{"formula": "trigonal CsRbMgFeH6", "sg": "#156", "xc": "DFT-HSE06", "theoretical Eg [eV]": 3.65}
{"formula": "rhombohedral Ti2InN", "sg": "#160", "case": "(11-20) biaxial strain, ε = -4.5%", "xc": "HLE17", "density of electronic states g(E) within roughly 0.2 eV on either side of the Fermi level [states/eV per atom]": 0.592, "average Fermi velocity [10⁵ m/s]": 2.447}
{"formula": "monoclinic VSnPtSe6", "sg": "#8", "case": "ferromagnetic (001) sheets with alternating magnetization", "xc": "HSE06+D3(BJ)", "theoretical Eg [eV]": 0.00}
{"formula": "tetragonal K2CuAuCl6", "sg": "#139", "xc": "DFT-PBEsol", "formation energy per atom [eV per atom]": -1.09}
{"formula": "monoclinic Re4S2Te3Se3", "sg": "#6", "xc": "r²SCAN+rVV10", "volume per atom [Å^3/atom]": 21.5}
{"formula": "tetragonal Mn3P", "sg": "#82", "xc": "DFT-PBEsol", "a-axis length [angstrom]": 8.779, "c-axis lattice parameter [angstrom]": 4.367, "volumetric mass density [g/cm^3]": 7.728, "mean nearest-neighbour (NN) spacing [angstrom]": 2.234, "shortest Mn–neighbor distance in the first coordination shell [angstrom]": 2.216, "longest Mn–neighbour distance in the first coordination sphere [angstrom]": 2.793, "experimental value": "a = 9.181, c = 4.568 Å (Guinier X-ray powder diffraction), density = 6.698 g/cm³ (X-ray)"}
{"formula": "tetragonal NaMg2AlSe4", "sg": "#121", "xc": "DFT-PBEsol", "shear modulus (VRH average) [GPa]": 11.37, "Hill-averaged Young's modulus [GPa]": 31.07, "C11 [GPa]": 66.04, "C12 [GPa]": 35.09, "C13 [GPa]": 37.38}
{"formula": "cubic Ag3PSe4", "sg": "#215", "xc": "PET-MAD-S 1.6 (machine-learned potential)", "bulk modulus [GPa]": 50}
{"formula": "orthorhombic Rb2MgIBr3", "sg": "#71", "case": "pressure: 3 GPa", "xc": "DFT-HSE06", "a-axis length [angstrom]": 5.137, "lattice constant b [angstrom]": 5.490, "c-axis lattice parameter [angstrom]": 16.55, "volumetric mass density [g/cm^3]": 3.999, "mean nearest-neighbour (NN) spacing [angstrom]": 2.798, "shortest I–neighbor distance in the first coordination shell [angstrom]": 2.745}
{"formula": "hexagonal Y3Mn2In3", "sg": "#189", "xc": "DFT-HSE06", "remark": "doubtful", "frequency of the lowest Γ-point optical mode (negative values denote imaginary frequencies) [1/cm]": 69.33}
{"formula": "orthorhombic SiCl2F3I", "sg": "#64", "xc": "DSH", "theoretical minimum vertical band gap [eV]": 5.739}
{"formula": "monoclinic As4Se2S3", "sg": "#15", "case": "uniaxially strained by -3.6% along [100]", "xc": "revPBE0", "theoretical Eg [eV]": 1.92}
{"formula": "vanadium aluminum carbide MAX phase", "case": "+2.25% biaxial (10-10) strain at constant perpendicular cell length", "xc": "SevenNet-l3i5 (machine-learned potential)", "strain-induced change in total energy [meV atom⁻¹]": 12.84, "average in-plane stress (tensile positive) [GPa]": 7.209}
{"formula": "M-Nb2O5", "sg": "I4/mmm", "case": "+2% uniaxial strain along [110]", "xc": "DFT-r2SCAN", "strain-induced change in total energy [meV atom⁻¹]": 4.583, "uniaxial stress σ (positive in tension) [GPa]": 4.861}
{"formula": "tetragonal Y3ZrIr2Rh2", "sg": "#99", "xc": "DFT-PBEsol", "volume per atom [Å^3/atom]": 18.9}
{"formula": "tetragonal IrCoPb2", "sg": "#123", "xc": "DFT-PBEsol", "formation energy per atom [eV per atom]": 0.57}
{"formula": "orthorhombic InSc3N4", "sg": "#44", "xc": "PET-MAD-S 1.6 (machine-learned potential)", "shear modulus (VRH average) [GPa]": 67.16, "Hill-averaged Young's modulus [GPa]": 175.9, "VRH Poisson's ratio": 0.310, "longitudinal wave velocity of the polycrystalline aggregate [km/s]": 7.239, "transverse elastic wave velocity in the polycrystal [km/s]": 3.801, "θD from elastic constants [K]": 529.6}
{"formula": "tetragonal PtNi4", "sg": "#139", "case": "non-spin-polarized", "xc": "DFT-PBEsol", "a-axis length [angstrom]": 2.620, "c-axis lattice parameter [angstrom]": 16.53, "volumetric mass density [g/cm^3]": 12.58, "mean nearest-neighbour (NN) spacing [angstrom]": 2.446}
{"formula": "V2WMn2", "sg": "R-3m", "xc": "MACE-MPA-0 (machine-learned potential)", "shear modulus (VRH average) [GPa]": 89.01, "Hill-averaged Young's modulus [GPa]": 234.8, "C11 [GPa]": 338.3, "C12 [GPa]": 155.2, "C13 [GPa]": 157.9, "C33 [GPa]": 330.9}
{"formula": "trigonal CsK5As2", "sg": "#156", "xc": "DFT-PBEsol", "shear modulus (VRH average) [GPa]": 5.70, "Hill-averaged Young's modulus [GPa]": 15.00, "C11 [GPa]": 22.28, "C12 [GPa]": 12.91, "C13 [GPa]": 5.99, "C33 [GPa]": 27.65}
{"formula": "Cs2LiYI6", "sg": "Fm-3m", "case": "-1% uniaxial strain along [110]", "xc": "DFT-HSE06", "theoretical Eg [eV]": 4.03}
{"formula": "triclinic C4H6Cl10Ge4", "sg": "#2", "xc": "rVV10", "volume per atom [Å^3/atom]": 19.0}
{"formula": "trigonal LaIrCoO6", "sg": "#149", "xc": "MACE-MPA-0 (machine-learned potential)", "bulk modulus [GPa]": 117}
{"formula": "orthorhombic Pd2Al", "sg": "#62", "xc": "DFT-PBEsol", "volume per atom [Å^3/atom]": 14.1}